First-principles data

hexagonal AuBa2Bi2Cu (P-6m2), at 6 gigapascals
functional: PBEsol
atomic volume: 27.4 Å³/atom

rhombohedral I6OsTl (R-3m)
functional: PBEsol
atomic volume: 44.7 Å³/atom

tetragonal MoNO2Sr (P4/mmm)
functional: r2SCAN
atomic volume: 12.5 Å³/atom

HgZr2Mo (P4/mmm)
functional: r2SCAN
atomic volume: 20.2 Å³/atom

rhombohedral Se6Ta3W (R3)
functional: PET-OMAD-S (machine-learned potential)
atomic volume: 19.5 Å³/atom

Pd3InSn2 (P6/mmm), P6/mmm order with 30% unlike pairs
functional: PET-OMAD-S (machine-learned potential)
atomic volume: 19.8 Å³/atom

orthorhombic Cu2S2SnTe (Imm2)
functional: PBEsol
atomic volume: 22.1 Å³/atom

hexagonal Mn3Ta2V (P63/mmc)
functional: r2SCAN
remark: doubtful
atomic volume: 14.1 Å³/atom

hexagonal Ge2Pd6Sc (P-62m)
functional: r2SCAN
atomic volume: 15.4 Å³/atom

monoclinic Nb2O6Sc (P21/c)
functional: r2SCAN
atomic volume: 11.9 Å³/atom

C6H4ClN3 (P-1), at 1 GPa
functional: rVV10
atomic volume: 9.9 Å³/atom
measured: C6H4ClN3 (P-1) at ambient pressure: volume 10.63 Å³/atom (100 K, diffraction)

tetragonal GeIrTa (P-42m)
functional: r2SCAN
atomic volume: 18.3 Å³/atom